monoclinic ZrTiO$_{4}$ (zirconium titanium oxide) (P2$_{1}$, no. 4) / PET-OMat-S (machine-learned potential) / volume per atom 11.0 Å^3/atom
Sb4S4BrI3 (Pm), neutral S vacancy (site 1 of 4), 24-atom cell, from the pure elements / DFT (LDA) (remark: doubtful: it includes the strain energy of another functional's geometry) / ΔE$_{f}$ 1.55 eV
Ru3Ga (P63/mmc), (0001) surface, 6.5 Å film / optB88-vdW (remark: doubtful: it includes the strain energy of another functional's geometry) / surface formation energy 1.68 J/m²
tetragonal ZrTaC$_{2}$ (zirconium tantalum carbide) (P4/mmm, no. 123), (110) facet, d$_{slab}$ = 9.2 Å / DFT-PBE / surface formation energy 1.42 J/m²
rhombohedral PdCoOSe(11-20) surface (R3m, no. 160), d$_{slab}$ = 6.3 Å / DFT (LDA) / DOS within ~0.2 eV of E$_{F}$ 0.656 states/eV per atom
orthorhombic InGa$_{2}$Sb$_{3}$ (indium gallium antimonide) (Imm2, no. 44) / DFT-PBE / enthalpy of formation -0.14 eV per atom
MgZnO2 (P4/mmm) / rigid-ion Morse (force field) / volume per atom 9.3 Å^3/atom
GeSi2N4 (R3m), O substituting for N (site 3 of 4), 1 in 16 / DFT-PBE / substitution energy E$_{sub}$ -0.48 eV
monoclinic MgCd$_{3}$O$_{4}$ (magnesium cadmium oxide) (Cm, no. 8), (010) facet, d$_{slab}$ = 7.1 Å / DFT-r2SCAN / electron affinity 4.59 eV
trigonal Zr$_{2}$NbC$_{2}$N (P-3m1, no. 164), Ta replacing Nb (TaNb), 1 out of 4 / DFT-PBEsol / substitution energy E$_{sub}$ -0.16 eV
triclinic GeSi$_{2}$ (P-1, no. 2), As replacing Ge (AsGe) (next to 1 Ge and 3 Si), 1 out of 8 / rVV10 / calculated largest energy gap near the Fermi level 0.235 eV / calculated highest occupied to lowest unoccupied eigenvalue gap 0.000 eV
LaZn3Si2 (P6/mmm) / revTPSS / DOS within ~0.4 eV of E$_{F}$ 0.452 states/eV per atom
Pt2GeSi, (100) film, about 7 Å thick ({110} on the underlying tetragonal axes) / DFT-PBEsol / DOS within ~0.2 eV of E$_{F}$ 0.268 states/eV per atom
tetragonal MgCdF$_{4}$ (magnesium cadmium fluoride) (P4/mmm, no. 123) / PET-MAD-S 1.6 (machine-learned potential) / volume per atom 11.5 Å^3/atom
2H-MoTe2 (P63/mmc), sheet, 4 layers / HSE06@PBE / calculated min. direct gap 1.557 eV; vs experiment: bulk MoTe2 (P63/mmc): smallest direct gap 1.03 eV (room-temperature photoluminescence)
cubic AlAs(110) surface, d$_{slab}$ = 4.0 Å / DFT-r2SCAN / electron affinity 3.61 eV; vs experiment: AlAs (F-43m): electron affinity 3.5 eV (approximate value)
rhombohedral GeBiSbTe4 (R3m), isolated sheet, 2 ML / DFT (LDA) / cleavage energy 0.38 J/m²
tetragonal Ga$_{8}$P$_{5}$N$_{3}$ (I4/mmm, no. 139) / DFT-PBE / enthalpy of formation 0.27 eV per atom
WMo3S8 (Pmm2), neutral W-on-Mo antisite (site 3 of 3), 24-atom cell, from the pure elements / MACE-MPA-0+D3(BJ) (machine-learned potential) / ΔE$_{f}$ 0.11 eV
tetragonal TiVO$_{4}$ (titanium vanadium oxide) (P-42$_{1}$m, no. 113) / DFT-PBEsol / DOS within ~0.4 eV of E$_{F}$ 0.404 states/eV per atom / spin polarization P close to the Fermi level 79.18 % / maximum site-projected spin moment 0.925 μB
cubic K2PtBr6 (Fm-3m), (111) surface, 5.8 Å film / PW91 / electron affinity 4.71 eV
tetragonal HfNbC$_{2}$ (hafnium niobium carbide) (P4/mmm, no. 123), (110) facet, d$_{slab}$ = 4.6 Å / DFT-PBE / ⟨d$_{NN}$⟩ 2.197 Å / extent of the slab's atomic coordinates along the surface normal 2.296 Å / min. internuclear distance 2.145 Å
cubic AlSb (aluminum antimonide) (F-43m, no. 216), (110) facet, d$_{slab}$ = 11.0 Å / DFT (LDA) (remark: doubtful: it includes the strain energy of another functional's geometry) / surface formation energy 0.71 J/m²
MnAsO3 (R3m), (11-20) surface, 10.9 Å film / DFT-PBEsol / magnetization M 0.80 μB per atom
Al2Te3 (R3), Mg substituting for Al (site 2 of 2), 25% Mg / r2SCAN+D3(BJ) / calculated largest energy gap near the Fermi level 0.688 eV / calculated highest occupied to lowest unoccupied eigenvalue gap 0.000 eV; vs experiment: undoped Al2Te3 (phase not stated): band gap 2.4 eV
ZrNCl (R-3m), sheet, 2 layers / LDA (VWN) / CBM effective mass 0.59 m_e
trigonal MgPbI$_{4}$ (magnesium lead iodide) (P-3m1, no. 164), neutral I vacancy (VI) (next to 3 Pb), simulation box of 24 atoms / HSE06@PBE / calculated largest energy gap near the Fermi level 1.599 eV / calculated highest occupied to lowest unoccupied eigenvalue gap 0.603 eV / net spin magnetic moment per cell 1 μB / maximum site-projected spin moment 0.095 μB
rhombohedral Cd$_{2}$Hg$_{2}$SeTe$_{3}$(11-20) surface (R3m, no. 160), d$_{slab}$ = 9.3 Å / PET-OMAD-S (machine-learned potential) / surface formation energy 0.19 J/m²
tetragonal Zr$_{2}$CN(110) surface (P4/mmm, no. 123), d$_{slab}$ = 13.8 Å / DFT (LDA) / DOS within ~0.2 eV of E$_{F}$ 0.260 states/eV per atom
orthorhombic TaIrO$_{4}$ (tantalum iridium oxide) (Pmn2$_{1}$, no. 31), Ti replacing Ta (TiTa), 1 out of 4 / DFT-r2SCAN / substitution energy E$_{sub}$ -1.56 eV
rhombohedral AlVC$_{2}$ (aluminum vanadium carbide) (R3m, no. 160), (11-20) facet, d$_{slab}$ = 4.9 Å / DFT-PBE (remark: doubtful: the gap is so narrow that the bands may be crossed or inverted) / calculated band gap E$_{g}$ 0.03 eV
orthorhombic YTaMo$_{2}$W$_{2}$ intermetallic (Imm2, no. 44) / DFT-PBE / volume per atom 18.6 Å^3/atom